* Pt5NiGe2Si2 [Cm], -3% biaxial strain in the (001) plane, other dimensions held: PBEsol (remark: doubtful: it includes the strain energy of another functional's geometry) ΔE vs. the undeformed cell 68.13 meV per atom
* InO₃Ti [R3c]: SevenNet-l3i5 (machine-learned potential) volume per atom 12.1 Å³ per atom
* bcc elemental iron [Im-3m]: LDA elastic stiffness constant C12 199.4 GPa, elastic stiffness constant C44 152.6 GPa, max. atomic spin moment ms 1.917 Bohr magnetons, VRH Poisson's ratio 0.298, isotropic aggregate VP 6.797 km/s, polycrystalline shear wave velocity 3.648 km/s; vs experiment: C12 141 GPa (α, bcc, single crystal, 298 K), C44 116 GPa (α (ferrite), single crystal), ordered moment 2.18 μB (for Fe, net of 3d and 4s parts, neutron diffraction), Poisson's ratio 0.29 (α, 298 K), longitudinal speed of sound 5957 m/s (293 K), transverse speed of sound 3.24 km/s (polycrystal, 295 K)
* ordered Si₀.₅Ge₀.₅ [Cm], +3% [100] uniaxial strain: PET-OMat-S (machine-learned potential) volume per atom 24.1 Å³ per atom
* hcp cadmium metal: PBEsol minimum optical phonon frequency ω_min at the Γ point (imaginary modes negative) 37.70 1/cm
* B₄MnMo [Pmmm]: PBEsol ΔEf -0.31 eV per atom
* antiperovskite CCo₃Mg: PBE net magnetization 0.21 μB per atom
* ordered In₀.₂₅Ga₀.₂₅Al₀.₅Sb [Pmm2], at p = 3 GPa: PBEsol longest Sb bond length in the first coordination shell 2.761 Å, dilatation ΔV/V -5.121 %
* AsGa₆P₄Sb [Pm], -1.2% biaxial strain parallel to (001): LDA hole effective mass (harmonic mean over directions) 0.157 m_e
* body-centered cubic molybdenum: r2SCAN bulk modulus B 273 GPa; vs experiment: bulk modulus 267 GPa
* InN₄Sc₂Y [Cccm]: PBEsol volume per atom 12.3 Å³ per atom
* BCo₂DyFe₂ [Cmm2]: PBE (remark: 4f levels left out) computed gap between occupied and unoccupied bands at the sampled k-points (may overestimate the band gap, reported as 0 below 0.1 eV) 0.00 eV
* CuAu-type NiPt, antiferromagnetic order between adjacent (001) planes: r2SCAN net magnetization 0.00 μB per atom; vs experiment: Ni0.5Pt0.5 (alloy, Fm-3m): saturation moment per atom 0.22 μB (average moment per atom)
* Bi₃Se₂Te [P-3m1], -3% biaxial strain parallel to (0001): PBE+D3(BJ) perpendicular strain ε⊥ along the (0001) normal 3.626 %
* GeSiTaTi [Pmmm], -3% biaxial strain parallel to (010): MACE-MPA-0 (machine-learned potential) ΔE vs. the undeformed cell 38.18 meV per atom, average in-plane stress (σxx + σyy)/2 (tensile > 0) -13.78 GPa
* tetragonal BaTiO3 [P4mm], -0.75% biaxial strain in the (100) plane: PBEsol (remark: without LO-TO splitting) highest Γ-point phonon frequency 508 1/cm; vs experiment: unstrained BaTiO3 (P4mm): highest zone-centre phonon 519 cm⁻¹ (polycrystal, Raman)
* BeInP [P4/nmm], with the lattice vectors of LiBeP: PBE mean density of states in a window of roughly ±0.2 eV centred on EF 0.428 states/eV per atom
* Si₂VZr [Pmmm], with the lattice vectors of NbVSi₂: optB88-vdW mean density of states in a window of roughly ±0.2 eV centred on EF 0.671 states/eV per atom
* ordered Ga₀.₁₂₅Al₀.₈₇₅P [Pm], -2% [010] uniaxial strain: PBEsol minimum optical phonon frequency ω_min at the Γ point (imaginary modes negative) 87.35 1/cm, average high-frequency dielectric constant 8.657, long-wavelength index of refraction (isotropic average) 2.942
* As₃RbZn₄ [P4/mmm], under uniaxial strain of +1.6% in the [110] direction, other dimensions fixed: rev-vdW-DF2 ΔE vs. the undeformed cell 1.075 meV per atom, uniaxial stress (tension positive) 0.924 GPa
* AuSn₄ [Ccce]: TPSS mean density of states in a window of roughly ±0.2 eV centred on EF 0.407 states/eV per atom
* GaSi2 [P-3m1]: r2SCAN volume per atom 15.7 Å³ per atom
* Ga₂N₃Y [P-3m1]: PET-MAD-S 1.6 (machine-learned potential) (remark: without LO-TO splitting) highest Γ-point phonon frequency 664 1/cm
* GaO₆Y₃ [R3]: SevenNet-0 (machine-learned potential) bulk modulus B 141 GPa